TASK run on beta-CuCNS in P63mc finished: theoretical widest gap near the Fermi level = 2.421 eV, theoretical gap between filled and empty levels = 2.421 eV [lab value: band gap 3.6 eV]
DD-r2SCANH run on Ruddlesden-Popper Ba2SnO4 in I4/mmm, Zr_Sn, substitution level 1/5 finished: theoretical widest gap near the Fermi level = 5.901 eV, theoretical gap between filled and empty levels = 5.901 eV
HSE run on Na2CdSnCl6 in R3, S_Cl (site 1 of 2), substitution level 1/24 finished: theoretical widest gap near the Fermi level = 1.500 eV, theoretical gap between filled and empty levels = 1.093 eV, net spin moment of the cell = 1 μB, largest spin moment on one atom = 0.236 μB
GW (G0W0@r2SCAN) run on MgZn2S2Se in Cm, Te_S (next to 1 Mg and 3 Zn), substitution level 1/12 finished: theoretical widest gap near the Fermi level = 3.344 eV, theoretical gap between filled and empty levels = 3.344 eV
GGA-PBEsol run on KHgC2N2I in Cmcm, Al substituting for Hg, 1 in 6 finished: theoretical widest gap near the Fermi level = 2.469 eV, theoretical gap between filled and empty levels = 0.000 eV
HSE run on ScNi2AsO6 in R3 finished: theoretical widest gap near the Fermi level = 4.572 eV, theoretical gap between filled and empty levels = 4.572 eV, largest spin moment on one atom = 1.720 μB
r²SCAN run on cubic BaZrO3 in Pm-3m, P_O, P doping level: 16.7% finished: theoretical widest gap near the Fermi level = 1.253 eV, theoretical gap between filled and empty levels = 0.000 eV [lab value: undoped BaZrO3 (Pm-3m): band gap 4.97 eV (powder, 295 K, diffuse reflectance)]
HSE run on Ca4Mg3H14 in P31m, neutral V_Ca (site 2 of 2), calculated in a cell of 63 atoms finished: theoretical widest gap near the Fermi level = 3.911 eV, theoretical gap between filled and empty levels = 0.000 eV
DD-r2SCANH run on CdZnSe2 in I-42d, S_Se, substitution level 1/16 finished: theoretical widest gap near the Fermi level = 2.255 eV, theoretical gap between filled and empty levels = 2.255 eV [lab value: undoped CdZnSe2 (alloy, F-43m): band gap 2.1 eV (experimental value quoted from Adachi's 2009 compilation)]
HSE run on Pb2ZrTiO6 in Cm, Sb substituting for Zr, 1 in 4 finished: theoretical widest gap near the Fermi level = 2.922 eV, theoretical gap between filled and empty levels = 0.000 eV
SCAN+rVV10 run on SrSeO3 in Pnma, Sb_Se, Sb doping level: 25% (remark: doubtful) finished: theoretical widest gap near the Fermi level = 1.754 eV
B3LYP run on Hf5ZrN4O6 in Cm finished: theoretical widest gap near the Fermi level = 4.628 eV, theoretical gap between filled and empty levels = 4.628 eV
r2SCAN+rVV10 run on Ga3P2As in Pmn21 finished: theoretical widest gap near the Fermi level = 1.571 eV, theoretical gap between filled and empty levels = 1.571 eV
r²SCAN run on In3GaAl2Sb6 in P2, neutral V_In (site 1 of 2), calculated in a cell of 24 atoms finished: theoretical widest gap near the Fermi level = 0.436 eV, theoretical gap between filled and empty levels = 0.000 eV
DSH run on MgSe2 in Pnnm, neutral V_Mg, calculated in a cell of 24 atoms finished: theoretical widest gap near the Fermi level = 1.960 eV, theoretical gap between filled and empty levels = 0.000 eV, largest spin moment on one atom = 0.000 μB
r²SCAN run on SiGe in Pnnm finished: theoretical widest gap near the Fermi level = 0.769 eV, theoretical gap between filled and empty levels = 0.769 eV [lab value: Si0.5Ge0.5 (alloy, amorphous): optical gap 1.45 eV (film, hydrogenated a-Si,Ge:H, about 50 at.% Ge, glow discharge, Tauc plot)]
mTASK run on K4Zr5O12 in P-3m1 finished: theoretical widest gap near the Fermi level = 5.026 eV, theoretical gap between filled and empty levels = 5.026 eV
r²SCAN run on MnHfF6 in Fm-3m, Nb substituting for Hf, 1 in 4 (remark: doubtful: the run may have ended in a false, metastable or unconverged electronic or spin state) finished: theoretical widest gap near the Fermi level = 2.050 eV, theoretical gap between filled and empty levels = 0.000 eV
HSE run on NbVO5 in Pnma, Mn_V, substitution level 1/4 finished: theoretical widest gap near the Fermi level = 2.851 eV, theoretical gap between filled and empty levels = 2.851 eV, net spin moment of the cell = 2 μB, largest spin moment on one atom = 1.510 μB
HSE run on Hf3TiS4Se4, 2D form finished: theoretical widest gap near the Fermi level = 1.129 eV, theoretical gap between filled and empty levels = 1.129 eV
HSE run on BeHg3Te4 in I-42m, Cd_Hg (site 2 of 2), substitution level 1/12 finished: theoretical widest gap near the Fermi level = 0.885 eV, theoretical gap between filled and empty levels = 0.885 eV
r²SCAN run on Sr2ScNbO6 in C2/m, neutral O_i, calculated in a cell of 30 atoms finished: theoretical widest gap near the Fermi level = 3.483 eV, theoretical gap between filled and empty levels = 3.483 eV
r²SCAN run on tetragonal perovskite SrHfO3, Na_Sr, substitution level 1/6 finished: theoretical widest gap near the Fermi level = 4.668 eV, theoretical gap between filled and empty levels = 0.000 eV [lab value: undoped SrHfO3 (cubic perovskite, Pm-3m): band gap 6.1 eV]
HSE run on CdAs2 in I4122, Br substituting for As, 1 in 16 finished: theoretical widest gap near the Fermi level = 0.204 eV, theoretical gap between filled and empty levels = 0.000 eV [lab value: undoped CdAs2 (tetragonal, I4122): band gap 1.0 eV]